Simulation summary

Formula; Symmetry; Case; Method; Remark; Result; observed
hcp Cu; P63/mmc; -2.4% biaxial strain in the (11-20) plane; PBE; -; "density of states within about 0.2 eV of the Fermi level 0.316 states/eV per atom; mean Fermi velocity 9.654 10⁵ m/s; mean in-plane stress, positive in tension -5.258 GPa"; -
TaMoN2; P3m1; -; PBE; -; "density of states within about 0.2 eV of the Fermi level 0.642 states/eV per atom; mean Fermi velocity 2.853 10⁵ m/s"; -
Ag3Pd3Sb2; I-4m2; -; PBE; -; density of states within about 0.2 eV of the Fermi level 0.485 states/eV per atom; -
MnFe4Pd2Ni3; P4mm; +2.25% [100] uniaxial strain; PBE; -; "density of states within about 0.2 eV of the Fermi level 0.833 states/eV per atom; spin polarisation near the Fermi level -59.93 %; largest spin moment on one atom 3.551 μB; energy relative to the unstrained cell 3.756 meV/atom; uniaxial stress, positive in tension 3.982 GPa"; -
BiSe3; P4/mmm; -; PBEsol; doubtful; "density of states within about 0.2 eV of the Fermi level 0.631 states/eV per atom; mean Fermi velocity 9.006 10⁵ m/s"; -
VSnS4; Cmmm; -; r2SCAN; -; "density of states within about 0.2 eV of the Fermi level 0.277 states/eV per atom; spin polarisation near the Fermi level 69.58 %; largest spin moment on one atom 1.322 μB"; -
rhodium ditelluride (RhTe2); Pnnm; -; PBE; doubtful: the average over energy may be far from the value at the Fermi level itself, and can even change the other way; density of states within about 0.2 eV of the Fermi level 0.769 states/eV per atom; -
Mn3IrN; Pm-3m; -; PBEsol; doubtful; density of states within about 0.2 eV of the Fermi level 1.262 states/eV per atom; -
PbC; P-6m2; -; r2SCAN; -; "density of states within about 0.2 eV of the Fermi level 0.511 states/eV per atom; mean Fermi velocity 7.934 10⁵ m/s"; -
Ni4HfZrSi4; Cmmm; -1% [010] uniaxial strain; PBEsol; -; "density of states within about 0.2 eV of the Fermi level 0.510 states/eV per atom; energy relative to the unstrained cell 0.696 meV/atom; uniaxial stress, positive in tension -1.707 GPa"; -
Ta2VN3; P-62m; -; PBEsol; -; density of states within about 0.2 eV of the Fermi level 0.207 states/eV per atom; -
TlGaAs2; P4/mmm; lattice parameters set to TlInAs2 values; PBEsol; -; "density of states within about 0.2 eV of the Fermi level 0.381 states/eV per atom; mean Fermi velocity 8.938 10⁵ m/s"; -
AgGaSSe; -; sheet; r2SCAN+D3(BJ); -; density of states within about 0.2 eV of the Fermi level 0.651 states/eV per atom; -
Pt4AgCuIn2; P4/mmm; -4.5% [110] uniaxial strain; r2SCAN; -; density of states within about 0.2 eV of the Fermi level 0.246 states/eV per atom; -
MgAuBi; P4/nmm; -; WC; -; density of states within about 0.2 eV of the Fermi level 0.240 states/eV per atom; -
AuSn8Sb; C222; +2.25% equibiaxial strain in (001), other strain components zero; r2SCAN; -; "density of states within about 0.2 eV of the Fermi level 0.457 states/eV per atom; energy relative to the unstrained cell 9.298 meV/atom; mean in-plane stress, positive in tension 2.293 GPa"; -
indium (In); Fm-3m; -; LDA (VWN); -; "density of states within about 0.2 eV of the Fermi level 0.432 states/eV per atom; mean Fermi velocity 14.42 10⁵ m/s"; -
rock salt aluminum arsenide; Fm-3m; -; r2SCAN; -; "density of states within about 0.2 eV of the Fermi level 0.349 states/eV per atom; mean Fermi velocity 7.430 10⁵ m/s; energy relative to the wurtzite structure 357.7 meV/atom"; -
FeCoNi2; Cm; +3% equibiaxial strain in (001), other strain components zero; LDA; -; "density of states within about 0.2 eV of the Fermi level 1.058 states/eV per atom; mean Fermi velocity 2.532 10⁵ m/s; spin polarisation near the Fermi level -64.92 %; largest spin moment on one atom 2.472 μB; energy relative to the unstrained cell 30.01 meV/atom; mean in-plane stress, positive in tension 14.70 GPa"; -
WTiO4; Cmmm; +2.4% uniaxial strain along [010], other dimensions held; PBE; -; "density of states within about 0.2 eV of the Fermi level 0.642 states/eV per atom; energy relative to the unstrained cell 8.038 meV/atom; uniaxial stress, positive in tension 9.201 GPa"; -
CoNiGeSi; Pmc21; -; r2SCAN; -; density of states within about 0.2 eV of the Fermi level 0.325 states/eV per atom; -
ZrCu; Pm-3m; +1.5% biaxial strain in the (001) plane, other dimensions held; LDA; -; "density of states within about 0.2 eV of the Fermi level 1.325 states/eV per atom; mean Fermi velocity 3.113 10⁵ m/s; energy relative to the unstrained cell 6.269 meV/atom; mean in-plane stress, positive in tension 3.975 GPa"; -
SnAl2; Immm; +1.6% (010) biaxial strain; r2SCAN+D3(BJ); -; "density of states within about 0.2 eV of the Fermi level 0.438 states/eV per atom; mean Fermi velocity 14.65 10⁵ m/s"; -
Ti2Ta2Co5Ni; P4mm; +1% [001] uniaxial strain; PBEsol; -; "density of states within about 0.2 eV of the Fermi level 1.132 states/eV per atom; spin polarisation near the Fermi level -8.22 %; largest spin moment on one atom 1.053 μB; energy relative to the unstrained cell 0.765 meV/atom; uniaxial stress, positive in tension 2.022 GPa"; -
Li3Ge; Fm-3m; -; revPBE+SOC; -; "density of states within about 0.2 eV of the Fermi level 0.328 states/eV per atom; mean Fermi velocity 7.541 10⁵ m/s"; -
Ta2NbC3; Immm; -; r2SCAN; -; density of states within about 0.2 eV of the Fermi level 0.305 states/eV per atom; -
YVO3; Imma; -; PBE; -; "density of states within about 0.2 eV of the Fermi level 0.532 states/eV per atom; spin polarisation near the Fermi level 99.80 %; largest spin moment on one atom 1.779 μB"; YVO3 (low-temperature perovskite phase (below 75 K), Pnma): ordered moment = 1.72 μB (single crystal, for V, neutron diffraction magnetic refinement)
CuIn4; I4/mmm; +3% [001] uniaxial strain; AM05; -; density of states within about 0.2 eV of the Fermi level 0.416 states/eV per atom; -
L11 PtCo; R-3m; -; PBE; -; "density of states within about 0.2 eV of the Fermi level 1.001 states/eV per atom; mean Fermi velocity 4.071 10⁵ m/s; spin polarisation near the Fermi level -63.89 %; largest spin moment on one atom 1.893 μB"; PtCo (CuAuI type, P4/mmm): ordered moment = 1.6 μB (for Co, ordered)
AuAg; P63/mmc; lattice parameters set to AuSn values; PBE; -; "density of states within about 0.2 eV of the Fermi level 0.302 states/eV per atom; mean Fermi velocity 8.436 10⁵ m/s"; -